Computed values

chromous iodide (CrI2) (space group P2_1), under biaxial strain of +4.5% in the (010) plane
functional: vdW-DF-C09
magnetic moment: 0.00 μB/atom

Sr2HfSnO6 (space group I4/m)
functional: HSE06
calculated smallest direct gap: 5.970 eV

iron monoselenide (FeSe) (space group P6_3/mmc), +1.5% uniaxial deformation along [1-100]
functional: PBEsol
calculated band gap: 0.00 eV

Mg6ZnS7 (space group R-3m), -2% uniaxial deformation along [0001]
functional: r2SCAN+D3(BJ)
remark: doubtful: the result may have an error that comes from the set-up or the analysis
electron effective mass: 0.43 m_e

NaSn3 (space group Pm-3m), +2.4% uniaxial strain along [001]
functional: PBEsol
lowest optical phonon at the zone centre (negative if imaginary): 27.41 cm⁻¹

Pt3NiGeSi3 (space group Pm)
functional: PW91
density of states within about 0.2 eV of the Fermi level: 0.296 states/eV per atom

orthorhombic La2TiO5, +0.8% uniaxial deformation along [100]
functional: r2SCAN
volume: 15.5 Å³/atom
expt.: unstrained La2TiO5 (Pnma): volume = 15.46 Å³/atom (293 K, diffraction)

Sc4CoP (space group P4/mcc)
functional: PBE
largest spin moment on one atom: 0.000 μB

Mn4InAlB4 (space group Cmmm), in the ferromagnetic phase
functional: r2SCAN
magnetic moment: 0.61 μB/atom

GeSn5 (space group P3m1), -4.5% uniaxial deformation along [0001]
functional: PBEsol
volume: 32.1 Å³/atom

Nb2WCN2 (space group P3m1), +1.6% uniaxial deformation along [0001]
functional: SevenNet-0 (machine-learned potential)
volume: 11.2 Å³/atom

Hf4SiC (space group Imma)
functional: PBE
formation energy: -0.36 eV/atom